Simulation summary

1. orthorhombic V2NaO5 in Pmmn, #59: RPBE volume 13.9 Å^3/atom [experiment: volume 12.25 Å³/atom (295 K, diffraction)]